## trigonal ordered In0.5Ga0.5N (P3m1, no. 156)
HSE06@PBE results
theoretical maximum bandgap in the neighbourhood of the Fermi energy: 1.380 eV
theoretical E_gap (HOMO-LUMO): 1.380 eV
experimental value: In0.5Ga0.5N (alloy, wurtzite, P63mc): band gap 1.75 eV (film, 295 K, optical absorption)

## zinc-blende AlAs (F-43m), (110) surface, 12.0 Å film
DFT-PBEsol results
mean nearest-neighbor separation: 2.445 Å
slab thickness between the outermost nuclei: 10.52 Å
minimum distance between any two atoms: 2.430 Å

## trigonal ordered Hg0.25Mg0.75S0.75Se0.25 (P3m1, no. 156), (11-20) surface plane, 8.3 Å thick film
WC results
valence band maximum below the vacuum level: 6.0 eV

## cubic ordered CdSe0.75S0.25 (P-43m, no. 215)
WC results
remark: doubtful: it includes the strain energy of another functional's geometry
ΔH_mix relative to CdS (F-43m) and CdSe (F-43m): 4.168 meV atom⁻¹

## SrCa2F6 (I4/mmm), neutral F vacancy (10-fold site), 36-atom cell
DFT-r2SCAN results
total spin magnetic moment of the cell: 1 Bohr magnetons
maximum spin magnetic moment on a single atom: 0.027 Bohr magnetons

## hexagonal CoCu (P63/mmc, no. 194), (10-10) surface plane, 6.5 Å thick film
DFT-PBE results
work function: 4.8 eV

## corundum-type In2O3 (R-3c), (0001) surface, 9.8 Å film
DFT-PBE results
electron affinity χ: 5.0 eV
experimental value: In2O3 (Ia-3): electron affinity 4.45 eV

## cubic ordered Mg0.5Zn0.5Al2O4 (F-43m, no. 216)
HSE06@PBE results
theoretical maximum bandgap in the neighbourhood of the Fermi energy: 6.383 eV
theoretical E_gap (HOMO-LUMO): 6.383 eV

## FeCr2S4 (I41/amd)
rev-vdW-DF2 results
near-Fermi-level density of states (DOS, window half-width ≈ 0.4 eV): 0.517 states/eV per atom
spin polarization around the Fermi energy: 75.33 %
maximum spin magnetic moment on a single atom: 2.771 Bohr magnetons
experimental value: FeCr2S4 (Fd-3m): ordered moment 3.69 μB (for Fe, 4 K, neutron powder diffraction)

## monoclinic SnGeSi10 (Cm, no. 8)
DFT-PBE results
mass density: 3.005 g/cm^3
mean nearest-neighbor separation: 2.386 Å
lattice parameter along the a axis: 6.838 Å
b lattice parameter: 11.84 Å
unit-cell parameter c: 6.838 Å
cell angle beta (conventional cell): 109.5 degrees

## WMoS4 (P-6m2), neutral W-on-S antisite (next to 3 Mo), 24-atom cell, from the pure elements
rev-vdW-DF2 results
formation enthalpy: 6.2 eV

## In3Al2As5 (Imm2)
DFT (LDA) results
hole effective mass m_h* harmonically averaged over directions: 0.068 m_e

## trigonal In3P2As (P3m1, no. 156), (11-20) surface plane, 4.2 Å thick film
HSE06@PBE results
electron affinity χ: 3.3 eV

## W2MoS5Se, neutral sulfur vacancy (V_S) (site 3 of 5) in a sheet, 27-atom supercell
r2SCAN+D3(BJ) results
remark: doubtful
electron affinity χ: 4.8 eV

## monoclinic ordered InTe0.25Se0.25S0.5 (Cm, no. 8), freestanding sheet, 1 layer thick
DFT (LDA) results
remark: doubtful: it includes the strain energy of another functional's geometry
formation energy from the elements: -0.4 eV per atom

## hexagonal LaY (P-6m2, no. 187), (11-20) surface plane, 7.1 Å thick film
vdW-DF-C09 results
work function: 2.2 eV

## monoclinic Ta3Si2Ge4 (C2, no. 5)
DFT-r2SCAN results
remark: doubtful: it includes the strain energy of another functional's geometry
ΔH_mix relative to TaSi2 (P6222) and TaGe2 (P6222): 22.21 meV atom⁻¹

## delafossite PdCoO2 (R-3m, no. 166), (11-20) surface plane, 8.4 Å thick film
DFT (LDA) results
near-Fermi-level density of states (DOS, window half-width ≈ 0.2 eV): 0.556 states/eV per atom

## B2 MgTl (Pm-3m), neutral C interstitial, 32-atom cell
DFT-PBEsol results
displacement d_max of the most displaced host atom: 0.541 Å

## monoclinic InGaAlBSb4 (Cm, no. 8), germanium on the gallium site (Ge_Ga), substituted fraction x = 1/4
DFT-PBE results
near-Fermi-level density of states (DOS, window half-width ≈ 0.4 eV): 0.154 states/eV per atom

## tetragonal GePb2 (I-4m2, no. 119), neutral lead vacancy (V_Pb) (next to 4 Ge), 30-atom supercell
DFT-r2SCAN results
near-Fermi-level density of states (DOS, window half-width ≈ 0.4 eV): 0.373 states/eV per atom

## arsenopyrite (iron arsenic sulfide), (0 0 1) surface plane, 7.9 Å thick film
DFT-PBEsol results
remark: doubtful
work function: 4.9 eV

## rhombohedral ordered Cs0.5Na0.5Cl (R-3m, no. 166), (11-20) surface plane, 6.7 Å thick film
DFT-PBE results
electron affinity χ: 1.5 eV

## SnBiSbTe4 (R3m), sheet, 2 layers
r2SCAN+rVV10 results
remark: doubtful
electron affinity χ: 4.3 eV